Simulation summary

AlRhO3 [R3m]; HSE06; calculated E_g (direct) 3.93 eV; calculated energy gap including spin-orbit interaction 3.85 eV; D_calc 6.08 g/cm^3; decomposition energy (negative if stable) 16 meV/atom
PtS [P42/mmc]; HSE06; calculated E_g (direct) 1.82 eV; D_calc 10.13 g/cm^3; decomposition energy (negative if stable) -197 meV/atom [measured: optical gap 0.8 eV (298 K), density 10.04 g/cm³ (300 K)]
ScInS2 [R-3m]; HSE06; calculated E_g (direct) 2.18 eV
HgZn2Be7Te10 [C2]; HSE06; calculated E_g (direct) 2.35 eV
Tl₂SrTe₂ (thallium strontium telluride) [R3̄m]; HSE06; calculated E_g (direct) 1.90 eV; calculated energy gap including spin-orbit interaction 1.29 eV
intermetallic ReAl₂Sn [P2₁/c]; r²SCAN; calculated E_g (direct) 0.70 eV
CoVO4 [Cmcm]; HSE06; calculated E_g (direct) 3.28 eV
Cs3BiTe3 [P213]; HSE06; calculated E_g (direct) 2.22 eV; calculated energy gap including spin-orbit interaction 1.82 eV
AgScSe₂ (silver scandium selenide) [I4₁/amd]; HSE06; calculated E_g (direct) 2.05 eV
Al₉O₁₂(NO₂)F₂ [P1̄]; HSE06; calculated E_g (direct) 4.87 eV
Zn2CoS3 [I-4m2]; HSE06; calculated E_g (direct) 3.34 eV
Ba2SrWO6 [P21/c]; HSE06; calculated E_g (direct) 4.53 eV; calculated energy gap including spin-orbit interaction 4.43 eV; D_calc 6.75 g/cm^3; decomposition energy (negative if stable) -37 meV/atom
ZrTi₃O₈ (zirconium titanium oxide) [P2]; r2SCANh; calculated E_g (direct) 4.09 eV; calculated energy gap including spin-orbit interaction 4.08 eV; D_calc 4.70 g/cm^3; decomposition energy (negative if stable) 29 meV/atom
GdVO₄ (gadolinium vanadium oxide) [I4₁/amd]; HSE06; calculated E_g (direct) 4.52 eV; calculated energy gap including spin-orbit interaction 4.52 eV
anti-La2O3-type Mg₃N₂; r²SCAN; calculated E_g (direct) 2.34 eV [measured: Mg3N2 (Ia-3): band gap 2.8 eV]
BaPt₄Si₆P₆ [R3̄]; HSE06; calculated E_g (direct) 0.15 eV
MnFeO₃ (manganese iron oxide) [P1̄]; r2SCAN+U; calculated E_g (direct) 1.00 eV
alpha-TbB₃O₆; HSE06 (remark: 4f levels left out); calculated E_g (direct) 7.69 eV
Mg₂HgTe₃ (magnesium mercury telluride) [I4̄m2]; HSE06; calculated E_g (direct) 1.81 eV
RaIn4Se7 [Pc]; HSE06; calculated E_g (direct) 2.07 eV
ZnSnO₂ (zinc tin oxide) [Pca2₁]; HSE06; calculated E_g (direct) 3.27 eV; D_calc 5.42 g/cm^3
PbAl9P9Te2S36 [P1]; HSE06; calculated E_g (direct) 1.53 eV
CuAsSe₂ [Pnma]; HSE06; calculated E_g (direct) 0.93 eV
Gd₂Si₂O₇ [C2/m]; HSE06; calculated E_g (direct) 6.39 eV
Cs2CuVTe3S [P-1]; HSE06; calculated E_g (direct) 1.56 eV; calculated energy gap including spin-orbit interaction 1.49 eV
WOF₃ [P2₁2₁2₁]; r2SCAN+U; calculated E_g (direct) 1.35 eV
CsGaAlTaO₆ [I4₁/a]; HSE06; calculated E_g (direct) 5.18 eV; D_calc 4.28 g/cm^3; decomposition energy (negative if stable) 58 meV/atom
BaSrInSbO6 [P21]; HSE06; calculated E_g (direct) 3.22 eV; D_calc 6.72 g/cm^3; decomposition energy (negative if stable) 12 meV/atom
K3Lu(AsO4)2 [P-3m1]; HSE06; calculated E_g (direct) 5.99 eV; calculated energy gap including spin-orbit interaction 5.85 eV
Rb2CdGeS4 [Pca21]; HSE06; calculated E_g (direct) 3.35 eV
MgGa(CN2)2F [P-1]; r2SCANh; calculated E_g (direct) 4.22 eV; calculated energy gap including spin-orbit interaction 4.01 eV; D_calc 3.07 g/cm^3; decomposition energy (negative if stable) 169 meV/atom
AcZrNbO₆ (actinium zirconium niobium oxide) [P2₁/c]; PBE0; calculated E_g (direct) 5.74 eV; calculated energy gap including spin-orbit interaction 5.65 eV; D_calc 6.73 g/cm^3; decomposition energy (negative if stable) 25 meV/atom